Simulation summary

Q: What does r2SCAN meta-GGA give for the (110) surface of Mo3Si4 [I4/mmm]?
A: The surface formation energy is 1.66 J m⁻².

Task: estimate the r2SCAN meta-GGA result for Sc2Tc3Fe [P63/mmc].
Answer: total magnetic moment per atom 0.00 μB per atom

Task: estimate the r2SCAN meta-GGA result for KClO2 [#63].
Answer: shear modulus of elasticity 9 GPa and elastic modulus 25 GPa

Q: What does HSE06 hybrid DFT give for ordered Sn0.5Ge0.5O2 [#82]?
A: The calculated Eg (direct) is 4.81 eV.

Q: What does HSE06 hybrid DFT give for Zn2CdO3 [#9]?
A: The calculated Eg (direct) is 1.73 eV, the ρ is 6.09 g/cm3 and the E_hull (compound itself excluded from the hull) is 31 meV atom⁻¹.

Task: estimate the the RPA on the volume (on r2SCAN's orbitals) result for Bi4Th3Sr [#65].
Answer: volume in the random-phase approximation 33.98 Å^3/atom

Task: estimate the HSE06 hybrid DFT result for 2H-ZnS.
Answer: calculated Eg (direct) 3.44 eV
Measurements on it find a band gap of 3.91 eV (2H, 2 K, gap at Gamma).

Q: What does r2SCAN meta-GGA give for the (10-12) Na4MgS6C6N6 surface [#163] (remark: perhaps lowered by a distortion)?
A: The surface formation energy is 0.29 J m⁻².

Task: estimate the HSE06 hybrid DFT result for CaIn2O4 [Fd-3m].
Answer: calculated Eg (direct) 3.61 eV
Experimentally, CaIn2O4 (orthorhombic, Pnma) has a band gap of 3.88 eV (powder, diffuse reflectance).

Task: estimate the r2SCAN+rVV10 result for CrRb2F5 [#62].
Answer: maximum on-site magnetic moment 2.35 μB, volume magnetization μ0M 0.00 T and energy gain of the FM state over the most stable alternative spin configuration -11 meV per magnetic atom

Task: estimate the HSE06 hybrid DFT result for Ru4Mn2BaO11 [#15].
Answer: calculated bandgap energy 0.09 eV

Task: estimate the r2SCAN meta-GGA result for IrMnLiH6 [#8].
Answer: maximum on-site magnetic moment 4.01 μB, volume magnetization μ0M 0.00 T and energy gain of the FM state over the most stable alternative spin configuration -34.7 meV per magnetic atom

Task: estimate the r2SCAN meta-GGA result for Mn6Sc7Ge8 [#139].
Answer: volume per atom 17.2 Å^3/atom

Task: estimate the r2SCAN meta-GGA result for Ag2GaAlO4 [P-3m1].
Answer: ΔEf -1.79 eV/atom

Q: What does DFT-LDA give for BaRuB [P4/nmm]?
A: The ρ is 5.60 g/cm3, the E_hull (compound itself excluded from the hull) is 22 meV atom⁻¹ and the N(EF) is 1.06 per eV per atom.

Task: estimate the r2SCAN+rVV10 result for Ga2SeS [P-3m1].
Answer: volume per atom 23.1 Å^3/atom